Computed values

Q: What does PBEsol give for the (001) surface of rock-salt NbC (Fm-3m) (13.3 Å film)?
A: The computed band gap E_g is 0.00 eV.
In the lab, bulk NbC (Fm-3m) shows a band gap of 0 eV (a metal, no gap).

Q: What does LDA give for a (100)-oriented Au surface (I4/mmm) (5.1 Å thick layer)?
A: The specific surface energy is 1.55 J/m^2.
When Au (Fm-3m) is measured, the mean surface energy is 1.4 J/m² (solid-vapor).

Task: estimate the vdW-DF2 result for a neutral vacant O site in Li2 Nb1 O6 Sb1 (R-3) (40 atoms per supercell, pure elements as reference) (remark: doubtful: it includes the strain energy of another functional's geometry).
Answer: energy of formation 1.83 eV

Q: What does PBE+D3(BJ) give for a sheet of BiSbSe2Te (C2/m) (1 layer)?
A: The ΔH_f is -0.17 eV/atom.